monoclinic ordered Sn0.25Si0.75 (space group No. 8) by HSE06 => average volume per atom 23.3 Å3/atom
trigonal Ba3Zr2PbO9 (space group No. 164) by r2SCAN => calculated energy band gap 3.35 eV
monoclinic TaB2F8 (space group No. 12) by r2SCAN+D3(BJ) => average distance from the Ta site to its 6 nearest neighbors 2.202 Å
tetragonal PdCu4 (space group No. 87) by LDA (VWN) => DOS within ~0.2 eV of EF 0.326 states/eV per atom
trigonal Sr2CaO3 (space group No. 164) by OFR2 => average volume per atom 15.8 Å3/atom
rhombohedral CaMnF6 (space group No. 166), using the SrMnF6 cell parameters by HSE06 => calculated energy band gap 5.20 eV
Nb2RuN (space group P-6m2) by PET-OMat-S (machine-learned potential) => average volume per atom 13.8 Å3/atom
In2Ga2Al2SbAs5 (space group P1) by HSE06 => E_form -0.43 eV/atom
hexagonal Ti3Ir2NiAl3 (space group No. 189), biaxial ε∥ = +3%, (0001) plane by MACE-MPA-0 (machine-learned potential) => average volume per atom 15.3 Å3/atom
TeBiI (space group P3m1) by vdW-DF3-opt1 => average volume per atom 37.3 Å3/atom
monoclinic ordered Sn0.5Ge0.5S0.25Te0.75 (space group No. 6) by r2SCAN+rVV10 => volumetric mass density 5.771 g/cm³, average nearest-neighbor distance ⟨dNN⟩ 2.728 Å, lattice constant a 4.721 Å, unit cell dimension b 4.142 Å, unit-cell parameter c 11.74 Å, conventional unit-cell parameter β 91.11 degrees
YPO2F2 (space group P-4m2) by SevenNet-0 (machine-learned potential) (remark: without LO-TO splitting) => maximum zone-center phonon frequency (no LO-TO splitting) 526 cm⁻¹
orthorhombic ordered In0.75Al0.25As0.5Sb0.5 (space group No. 25), uniaxial [010] strain of +2% by r2SCAN => strain energy 2.737 meV atom⁻¹, tension-positive uniaxial stress 1.441 GPa
Cu (space group R-3m) by LDA => DOS within ~0.2 eV of EF 0.294 states/eV per atom, average band velocity magnitude at EF 10.38 10⁵ m/s, ΔE vs. FCC 3.63 meV atom⁻¹
hexagonal NaAgS (space group No. 194) by vdW-DF3-opt2 (remark: without LO-TO splitting) => maximum zone-center phonon frequency (no LO-TO splitting) 212 cm⁻¹
tetragonal ordered YGa0.5Al0.5N2 (space group No. 82) by PBEsol => volumetric mass density 5.375 g/cm³, average nearest-neighbor distance ⟨dNN⟩ 2.011 Å, lattice constant a 5.419 Å, unit-cell parameter c 6.954 Å, average distance from the Y site to its 4 nearest neighbors 2.296 Å
tetragonal K2HgTe2 (space group No. 139) by HSE06 => volumetric mass density 3.755 g/cm³, average nearest-neighbor distance ⟨dNN⟩ 3.010 Å, lattice constant a 5.082 Å, unit-cell parameter c 18.29 Å, average distance from the K site to its 5 nearest neighbors 3.610 Å
monoclinic CoPtAl2 (space group No. 4) by PBEsol+DMFT => calculated energy band gap 0.00 eV
rhombohedral LiSiNO (space group No. 160) by SCAN+rVV10 => average volume per atom 9.4 Å3/atom
ScPb2NbO6 (space group Amm2) by PBEsol (remark: doubtful) => CBM effective mass 1.01 m0
rhombohedral HfSe2 (space group No. 166), under an applied pressure of 0.5 GPa by rev-vdW-DF2 => average volume per atom 25.1 Å3/atom
scheelite-type ZrGeO4, biaxial ε∥ = -0.75%, (001) plane by rigid-ion Morse (force field) (remark: without LO-TO splitting) => maximum zone-center phonon frequency (no LO-TO splitting) 922 cm⁻¹; vs expt.: unstrained ZrGeO4 (I41/a): highest zone-centre phonon = 802 cm⁻¹ (powder, Raman spectroscopy)
ScGa4AlN6 (space group P3m1) by OFR2 => E_form -0.97 eV/atom
rhombohedral ordered Sr0.5Ca0.5Br (space group No. 166), ε = +3% along [1-100], all other strain components zero by BLYP => DOS within ~0.2 eV of EF 0.497 states/eV per atom, average band velocity magnitude at EF 3.242 10⁵ m/s, strain energy 2.023 meV atom⁻¹, tension-positive uniaxial stress 0.556 GPa
cubic Sr4Ag (space group No. 221) by HSE06 (remark: doubtful) => DOS within ~0.2 eV of EF 1.038 states/eV per atom
monoclinic Sr2ZnO2Cl2 (space group No. 12) by PBEsol => average volume per atom 19.8 Å3/atom
hexagonal Ga2O (space group No. 186) by r2SCAN => E_form -0.81 eV/atom; vs expt.: Ga2O (phase not stated): formation enthalpy = -85 kcal/mol, or -1.23 eV/atom (298 K)
orthorhombic Zr6Cr3NiIr2 (space group No. 65) by PBEsol => DOS within ~0.4 eV of EF 0.852 states/eV per atom, near-EF spin polarization -29.07 %, polycrystalline shear modulus in the Voigt-Reuss-Hill approximation 62.33 GPa, modulus of elasticity (Hill average) 166.1 GPa, maximum spin magnetic moment on a single atom 1.056 μ_B, Voigt-Reuss-Hill Poisson ratio ν_VRH 0.333
cubic RuRh3 (space group No. 221) by rSCAN => DOS within ~0.4 eV of EF 1.234 states/eV per atom
hexagonal Ti6TaAlC4 (space group No. 187) by PBEsol (remark: without LO-TO splitting) => maximum zone-center phonon frequency (no LO-TO splitting) 676 cm⁻¹
rhombohedral Al2ZrN2 (space group No. 166), using the Sc2ZrN2 cell parameters by optB88-vdW => DOS within ~0.2 eV of EF 0.236 states/eV per atom
HfAuAl (space group F-43m), +1% biaxial strain in the (001) plane by HSE06 => calculated direct band gap 1.056 eV